{"formula": "BeCdZn2Se4", "sg": "Pmm2", "xc": "DD-PBE0", "computed bandgap energy [eV]": 2.44}
{"formula": "TaPt2", "sg": "I4/mmm", "xc": "PET-OMat-S (machine-learned potential)", "ΔEf [eV per atom]": -0.76}
{"formula": "CdPb3Te4", "sg": "Pmm2", "xc": "DFT (PBEsol)", "volume [Å³/atom]": 32.2}
{"formula": "ordered Cs1.5Rb0.5S", "sg": "P-4m2", "xc": "DFT-LDA", "Debye temperature ΘD from the average sound velocity [K]": 119.5}
{"formula": "MgHfIrAl", "sg": "F-43m", "xc": "DFT-LDA", "Hill-averaged shear modulus GH [GPa]": 73.89, "polycrystalline Young's modulus (Hill) [GPa]": 193.7, "C11 [GPa]": 214.5, "C12 [GPa]": 148.8, "C44 [GPa]": 126.0}
{"formula": "copper gallium sulfide", "sg": "R-3m", "xc": "r2SCAN meta-GGA", "volume [Å³/atom]": 19.2, "expt.": "CuGaS2 (I-42d): volume 18.72 Å³/atom (diffraction)"}
{"formula": "NaAgYInI6", "sg": "R3", "xc": "r2SCAN meta-GGA", "volume [Å³/atom]": 39.9}
{"formula": "ordered W0.75Mo0.25", "sg": "Immm", "xc": "r2SCAN meta-GGA", "computed bandgap energy [eV]": 0.00}
{"formula": "VTa4HfC6", "sg": "P-3m1", "xc": "PET-OMAD-S (machine-learned potential)", "lowest zone-center optical phonon frequency (negative if imaginary) [cm⁻¹]": 71.93}
{"formula": "indium nitride", "xc": "PBE0", "computed bandgap energy [eV]": 1.27, "expt.": "band gap 0.7 eV (photoluminescence)"}
{"formula": "La3AuGa2", "sg": "P4/mmm", "case": "ε_biax = -0.75% in the (001) plane", "xc": "r2SCAN meta-GGA", "density of states N(E) averaged over approximately EF ± 0.2 eV [states/eV per atom]": 0.816, "energy relative to the unstrained structure [meV atom⁻¹]": 0.303, "mean in-plane normal stress in the tension-positive convention [GPa]": -0.376}
{"formula": "Al3N2P", "sg": "P31m", "case": "on the lattice of Ga3N2P", "xc": "DFT (PBEsol)", "computed smallest direct gap [eV]": 1.168}
{"formula": "Ni2AlSi2", "sg": "P-3m1", "xc": "HSE06 hybrid DFT", "lowest zone-center optical phonon frequency (negative if imaginary) [cm⁻¹]": 98.23}
{"formula": "Cs2MgCdAsP", "sg": "I212121", "xc": "HSE06 hybrid DFT", "average distance between As and its 4 nearest neighbours [Å]": 2.776}
{"formula": "Cs2InBiCl6", "sg": "Fm-3m", "xc": "SevenNet-0+D3(BJ) (machine-learned potential)", "remark": "without LO-TO splitting", "highest optical phonon frequency at Γ [cm⁻¹]": 252}
{"formula": "Ba2Ca4HfO8", "sg": "I4/mmm", "xc": "revPBE0+SOC", "Debye temperature ΘD from the average sound velocity [K]": 401.0}